DFT results

With r²SCAN+DMFT at 600 K with a fixed double counting, we obtain for MnCoGa2 [P4/mmm] a resistivity's change with a tenth of the assumed scattering rate of 8 %, a paramagnet's power factor at 600 K by DMFT of 0.1 μW/(cm K²) and a paramagnet's electronic thermal conductivity at 600 K by DMFT of 9.2 W/(m K). Calculations on MgTe2O5 [Pbcn] with DFT (r2SCAN) yield an electronic permittivity by r2SCAN of 4.15. With r²SCAN+rVV10, we obtain for the (100) surface of Ba2W3O10 [C2/m] a work function of 3.5 eV. With r²SCAN+U, we obtain for Ba2MnV2O8(OH) [P21/m] a formation energy of -2.6 eV per atom. With DFT (r2SCAN), we obtain for La3Ni2Si3 [Cmcm] a density of 6.07 g/cm³, an energy above competing phases of 53 meV/atom, a cohesive energy of 5.11 eV/atom and a states at Fermi level of 0.50 per eV per atom. Calculations on the (30-31) surface of SmAg2Zn3 [P6/mmm] with DFT (r2SCAN) yield a work function of 3.6 eV. With DD-RSH-CAM with spin-orbit coupling, we obtain for ScSbS3 [Pnma] a calculated band gap of 2.2 eV. With DFT (r2SCAN), we obtain for Zr4GaP [P4/mcc] a density of 6.66 g/cm³, an energy above competing phases of 26 meV/atom, a cohesive energy of 5.70 eV/atom and a states at Fermi level of 0.54 per eV per atom. Calculations on CrCo6Ga5 [Cmmm] with DFT (r2SCAN) yield a bulk modulus of 182 GPa. Calculations on BiInTe [Pnma] with r²SCAN+rVV10 yield a bulk modulus of 25 GPa. Calculations on KMgP [P4/nmm] (temperature: 300, carriers: electrons, doping: 19) with DFT (r2SCAN) yield a polar phonon's effective energy of 32 meV and a longitudinal modulus, as AMSET was given it of 63 GPa. Calculations on Na3Se2S [P-62m] with r²SCAN+rVV10 yield a volume of 24 Å³ per atom. With DFT (r2SCAN), we obtain for Ag2CdSiTe4 [I-42m] an electronic permittivity by r2SCAN of 9.36. With DFT (PBEsol), we obtain for HfSiO4 [I4_1/amd] (remark: without LO-TO splitting) a highest zone-center phonon frequency of 1006 cm⁻¹. Experiment gives it a highest zone-centre phonon of 1022 cm⁻¹ (powder, Raman spectroscopy). With HSE06+D3, we obtain for Li3N [P6_3/mmc] a formation energy of -0.6 eV per atom. Measurements on Li3N (P6/mmm) find a formation enthalpy of -170 kJ/mol (by oxide melt drop solution calorimetry). With DFT (r2SCAN), we obtain for La2ZnBi4 [P-4m2] a width of the hyperbolic range of photon energy of 0.14 eV, a chroma C* of 3, a lightness L* of 74.1, a redness a* of 0.00, a yellowness b* of -3 and a least plasma energy over polarisations of 2.18 eV. With HSE06 with spin-orbit coupling, we obtain for AgMg2AlTe4 [I-42m] a calculated band gap of 2.5 eV. Calculations on the (112) surface of HfRhSi [Pnma] with DFT (r2SCAN) yield a work function of 4.3 eV. Calculations on C6Te2F12 [P2_1/c] with hybrid DFT (HSE06) yield a calculated least direct gap of 3.01 eV. Calculations on MgHg2 [I4/mmm] with DFT (r2SCAN) yield a volume of 22 Å³ per atom. Experiment gives it a volume of 21.60 Å³/atom (diffraction). With DFT (r2SCAN), we obtain for Ba3AlAs3 [Cmce] a lattice thermal conductivity along a at 300 K by the Boltzmann equation in r2SCAN of 0.98 W/(m K), a lattice thermal conductivity along b at 300 K by the Boltzmann equation in r2SCAN of 1.05 W/(m K), a lattice thermal conductivity along c at 300 K by the Boltzmann equation in r2SCAN of 1.10 W/(m K), a free path beyond which half of the heat is carried at 300 K by the Boltzmann equation in r2SCAN of 31.0 nm, a mean lattice thermal conductivity with one isotope of each element at 300 K by the Boltzmann equation in r2SCAN of 1.04 W/(m K) and a share of the heat-carrying phonons' scattering that is by four-phonon collisions at 300 K by the Boltzmann equation in r2SCAN of 5.5 %. Calculations on CrPd4 [I4/m] with DFT (r2SCAN) yield a shear modulus of 60 GPa and a Young's modulus of 162 GPa. Calculations on Mg4HgS5 [R3m] with r²SCANh yield a static dielectric constant of 8. Calculations on MnPd2 [Pnma] with DFT (r2SCAN) yield a volume of 15 Å³ per atom.